DFT results

LDA run on BiSbTe3 (R3m), -2.25% biaxial strain in the (0001) plane (remark: doubtful: the gap is so narrow that the bands may be crossed or inverted) finished: calculated band gap = 0.13 eV
HSE06 run on Ge3Sc2Se3Te3 (C2/m), at 1.5 gigapascals finished: calculated band gap = 0.76 eV
GW (G₀W₀@PBE) run on Ga2AlAs3 (Imm2) finished: calculated band gap = 1.80 eV
LDA run on cinnabar HgTe, at 2 gigapascals finished: calculated band gap = 0.00 eV [observed: HgTe (F-43m) at ambient pressure: band gap = 0 eV (a semimetal, at an unstated temperature)]
PBE run on ZrNiSi2 (Pmn21), (001)-plane biaxial strain: -1.6% finished: calculated band gap = 0.00 eV
PBE run on Cd4SeTe3 (P3m1), (0001)-plane biaxial strain: +2% finished: calculated band gap = 0.35 eV
PBE0@PBE run on In4Se3S (P3m1), shear strain of +2.25% between the [11-20] and [0001] directions finished: calculated band gap = 1.84 eV
LAK run on CuZnSe2 (R3m) finished: calculated band gap = 0.00 eV
MS2 run on Zn4Te3S (Cm) finished: calculated band gap = 0.92 eV
r²SCANh run on BaSrHfTiO6 (F-43m), -1.5% biaxial strain in the (001) plane finished: calculated band gap = 3.81 eV
HSE06+D3(BJ) run on CuAu-type InGaP2 finished: calculated band gap = 1.61 eV [observed: InGaP2 (phase not stated): band gap = 1.8 eV]
HSE06@PBE run on ZnCdAl4O8 (F-43m) finished: calculated band gap = 4.95 eV
PBE run on Co2Ni3Si10 (I4/mmm), (001)-plane biaxial strain: -4.5% finished: calculated band gap = 0.00 eV
LDA run on In2AlSb3 (Imm2) (remark: doubtful: the gap is so narrow that the bands may be crossed or inverted) finished: calculated band gap = 0.07 eV
PBE run on LiSbSe2 (Cm), constrained to the LiAsSe2 lattice finished: calculated band gap = 0.00 eV
LDA run on cubic perovskite CaSnO3 finished: calculated band gap = 1.54 eV [observed: CaSnO3 (Pnma): optical gap = 4.44 eV (at an unstated temperature)]
PBE+D2 run on CSi7 (Pmm2) finished: calculated band gap = 0.00 eV
PBEsol run on ZrWO5 (Pm) finished: calculated band gap = 0.58 eV
r2SCAN run on SnSi7C8 (P3m1) finished: calculated band gap = 1.22 eV
SCAN run on Mg2CdZnO4 (P3m1) finished: calculated band gap = 1.37 eV
PBE run on LuRe2SiC (Cmcm), constrained to the LaRe2SiC lattice finished: calculated band gap = 0.00 eV
PBE run on Nb8Al2C3N3 (P-3m1), +1.5% axial strain in the [0001] direction finished: calculated band gap = 0.00 eV
HSE06@PBE run on stishovite (SiO2), uniaxial [110] strain of -3.6%, laterally clamped finished: calculated band gap = 7.98 eV [observed: unstrained SiO2 (P42/mnm): optical gap = 8.75 eV (single crystal, 290 K, optical absorption threshold)]
HSE06@PBE run on WMoS4 (P-6m2), (0001)-plane biaxial strain: -2% finished: calculated band gap = 1.33 eV [observed: unstrained WMoS4 (alloy, P63/mmc): band gap = 1.4 eV (photoluminescence at ambient conditions)]
AM05 run on Na3ScCl6 (P21/c), -0.8% biaxial strain in the (001) plane finished: calculated band gap = 3.95 eV
HSE06@PBE run on CdZn3STe3 (Pm) finished: calculated band gap = 1.51 eV
LDA run on SnWS4 (P2/m), on the lattice of SnWSe4 finished: calculated band gap = 0.00 eV
HSE06@PBE run on KLiTa2O6 (R32), at 1.5 gigapascals finished: calculated band gap = 4.42 eV
r2SCAN run on ZrTiO4 (I-4m2), -0.5% axial strain in the [110] direction finished: calculated band gap = 2.67 eV [observed: unstrained ZrTiO4 (alloy, Pbcn): band gap = 3.65 eV (diffuse reflectance at room temperature)]
GW (G₀W₀@PBE) run on ZrO2 (P42/nmc) finished: calculated band gap = 5.49 eV [observed: band gap = 5.8 eV (tetragonal)]
HSE06 run on MoSSe (P-3m1) finished: calculated band gap = 1.08 eV [observed: MoSSe (P3m1): band gap = 1.96 eV (film, 1 layer, 13 K, scanning tunnelling spectroscopy)]
HSE06@PBE run on In2GaAlN4 (Aem2) finished: calculated band gap = 1.82 eV